DFT results

| crystal | space group | case | functional | remark | result | experiment |
|---|---|---|---|---|---|---|
| orthorhombic WSnO4 | - | +3.6% shear strain between [010] and [001] | DFT (r2SCAN) | - | hole effective mass (harmonic mean over directions) 1.817 m₀; E(ε) − E(0) 3.704 meV atom⁻¹; shear stress τ 2.390 GPa | - |
| CaPtO3 | Cmcm | +0.75% shear strain between [100] and [010] | DFT-PBEsol | - | calculated E_gap 1.17 eV | - |
| Nb3V3Fe2 | Fmmm | Fmmm order with 75% unlike pairs | DFT-PBEsol | - | average DOS within approximately ±0.2 eV of the Fermi level 0.711 states/eV per atom | - |
| NbCo3 | No. 139 | - | DFT-PBEsol | doubtful | spin polarisation in the vicinity of the Fermi level -27.26 % | - |
| PtNi7 | No. 187 | +1.2% biaxial strain in the (0001) plane | DFT (r2SCAN) | - | magnetization M 0.72 μB per atom | - |
| Ag2Zn2AlGaSe6 | No. 1 | -4.5% uniaxial strain along [010], other dimensions held | hybrid DFT (HSE06) | - | calculated direct band gap 1.485 eV; hole effective mass (harmonic mean over directions) 0.771 m₀; E(ε) − E(0) 15.52 meV atom⁻¹; tension-positive uniaxial stress -4.605 GPa | - |
| Nb2MoGe2 | No. 127 | - | rMS-RPBEl | - | enthalpy of formation -0.37 eV atom⁻¹ | - |
| Hf2Zr3N4 | No. 164 | +3% biaxial strain in the (0001) plane | DFT-PBEsol | doubtful: the average over energy may be far from the value at the Fermi level itself, and can even change the other way | average DOS within approximately ±0.2 eV of the Fermi level 0.513 states/eV per atom | - |
| Ta4VFe5 | No. 123 | - | DFT-PBEsol | - | magnetization M 0.44 μB per atom | - |
| FrAg2CuSe2 | No. 12 | - | GAM | without LO-TO splitting | highest-frequency Γ mode without LO–TO splitting 270 cm^-1 | - |
| Mg2PtPd3 | No. 65 | - | DFT (LDA) | doubtful: it includes the strain energy of another functional's geometry | enthalpy of formation -0.58 eV atom⁻¹ | - |
| MgMoN2 | No. 166 | - | hybrid DFT (HSE06) | - | enthalpy of formation -0.62 eV atom⁻¹ | - |
| LiTaO3 | Pnma | at 3 GPa | SG4 | - | electron band mass 0.99 m₀ | - |
| Ni3AlGe2 | No. 123 | at 2.5 GPa | WC | - | average DOS within approximately ±0.2 eV of the Fermi level 0.393 states/eV per atom | - |
| La6Co2Pd | P-31m | P-31m order with 67% unlike pairs | hybrid DFT (HSE06) | - | calculated E_gap 0.00 eV | - |
| In4Al3N7 | No. 160 | on the lattice of Sc4Al3N7 | r²SCAN+rVV10 | - | hole effective mass (harmonic mean over directions) 0.673 m₀ | - |
| Zr8Rh2FeNi | No. 90 | -0.75% biaxial strain in the (001) plane | MACE-MPA-0 (machine-learned potential) | - | V/N 19.4 Å3/atom | - |
| MnGeSe3 | Cmcm | - | hybrid DFT (HSE06) | - | magnetization M 0.76 μB per atom | - |
| wurtzite manganese telluride | - | +2% biaxial strain in the (10-10) plane | DFT-PBEsol | not the ground state | magnetization M 2.47 μB per atom | - |
| Ga4AlN2As3 | No. 160 | +2% uniaxial strain along [1-100], other dimensions held | DFT-PBEsol | - | average DOS within approximately ±0.2 eV of the Fermi level 0.070 states/eV per atom; E(ε) − E(0) 2.821 meV atom⁻¹; tension-positive uniaxial stress 2.440 GPa | - |
| LiHS (lithium hydrosulfide) | No. 26 | - | DFT (r2SCAN) | - | V/N 15.7 Å3/atom | volume 15.81 Å³/atom (diffraction) |
| Ni5Au | P4/mmm | - | WC | - | calculated E_gap 0.00 eV | - |
| CO2 (carbon dioxide) | No. 60 | at 2 GPa | HSE06+BSE | - | binding energy of the lowest zero-momentum exciton 4.348 eV; index of refraction n at a wavelength of 589 nm accounting for electron-hole attraction 1.522 | CO2 (solid, Pa-3) at ambient pressure: refractive index 1.41 (at 589 nm) |
| Sc6In2ON | P4/mmm | - | DFT-PBEsol | - | B0 111 GPa | - |